First-principles data

Experiment gives Ru1 Si1 (P213) a band gap of 0.31 eV (activated resistivity). According to PBEsol, Ru1 Si1 (space group No. 216) has a computed minimum direct band gap of 0.487 eV.

According to GW (G0W0@PBE), Mg2 O3 Zn1 (space group No. 164) (+3% uniaxial strain along [0001]) has a computed minimum direct band gap of 4.646 eV.

Experimentally, AgI (F-43m) has a band gap of 2.8 eV (zincblende). According to GFN1-xTB (tight binding), AgI (space group F-43m) (started as I-4m2) has a computed minimum direct band gap of 2.671 eV.

In the lab, Si3N4 (cubic spinel, Fd-3m) shows a band gap of 4.8 eV (powder, soft X-ray absorption and emission spectroscopy). At the PBE+D3(BJ) level, beta-Si₃N₄ (started as P63/m) shows a computed minimum direct band gap of 4.370 eV.

According to rSCAN, ordered Ga₀.₅Al₀.₅N (space group No. 123) has a computed minimum direct band gap of 2.758 eV.

Experiment gives unstrained SiO2 (P42/mnm) an optical gap of 8.75 eV (single crystal, 290 K, optical absorption threshold). According to r2SCAN, SiO2 (space group Imma) (+1.6% biaxial strain in the (100) plane, other dimensions held) has a computed minimum direct band gap of 6.124 eV.

According to optB88-vdW, a 2D sheet of Pb1 S2 Se2 Sn3 (-0.75% biaxial strain in its plane) has a computed minimum direct band gap of 1.263 eV.

Experimentally, BaTiO3 (P4mm) has a smallest direct gap of 3.05 eV (298 K, optical absorption). According to revPBE, rhombohedral BaTiO3 (space group R3m) has a computed minimum direct band gap of 2.720 eV.